First-principles data

Al6Cu2Pt3Ru (I4mm) by TM -> density of states within about 0.4 eV of the Fermi energy 0.325 states/eV per atom
L12 AuNi3 by HSE06 hybrid DFT -> magnetization M 0.62 Bohr magnetons per atom [measured: Ni0.75Au0.25 (alloy, Fm-3m): saturation moment per atom 0.32 μB (quenched solid solution, from saturation magnetisation extrapolated to 0 K)]
O6PbRaS (P312) by HSE06 hybrid DFT (remark: without LO-TO splitting) -> highest phonon wavenumber at q = 0 (without LO–TO splitting) 740 1/cm
CCaNi (P4_2/mmc) by HSE12s -> calculated electronic band gap 0.00 eV
Ba3OS2 (P-3m1), +2.4% uniaxial strain along [1-100], other dimensions held by HSE06 hybrid DFT -> calculated lowest direct bandgap 3.251 eV, strain-induced change in total energy 3.364 meV per atom, axial stress under uniaxial loading (tensile positive) 1.517 GPa
post-perovskite magnesium metagermanate by mBEEF -> V/N 9.1 Å3/atom [measured: MgGeO3 (C2/c): volume 10.88 Å³/atom (293 K, diffraction)]
C16 NiZr2, +2.25% uniaxial strain along [110] by r2SCAN meta-GGA -> V/N 18.3 Å3/atom [measured: unstrained NiZr2 (I4/mcm): volume 18.47 Å³/atom (diffraction)]
HgS5Zn4 (I-4) by HSE06 hybrid DFT -> calculated electronic band gap 2.68 eV
As4Rh4S3Se (R3) by r2SCAN meta-GGA -> E_form -0.72 eV per atom
LaS3Sc (Cmcm) by GGA-PBEsol (remark: doubtful) -> orientationally averaged electronic relative permittivity εr,∞ 8.805, directionally averaged long-wavelength refractive index 2.967
Ag2HgS4Sn (I-42m) by HISS -> conduction-band effective mass 0.17 m_0
SrSe2 (C2/c) by GGA-PBEsol -> calculated electronic band gap 0.29 eV
K2NaO8V (I-42m) by AM05 (remark: doubtful) -> orientationally averaged electronic relative permittivity εr,∞ 3.018, directionally averaged long-wavelength refractive index 1.737
O12Se3Te (P2), +4.5% shear strain between [001] and [010] by RS-DDH+SOC -> calculated lowest direct bandgap 3.353 eV
Y3Ir2Pd (P4/mmm) by MACE-MPA-0 (machine-learned potential) -> V/N 20.8 Å3/atom
Al7As2P5 (R3m) by r2SCAN meta-GGA -> hole effective mass (harmonic mean over directions) 0.430 m_0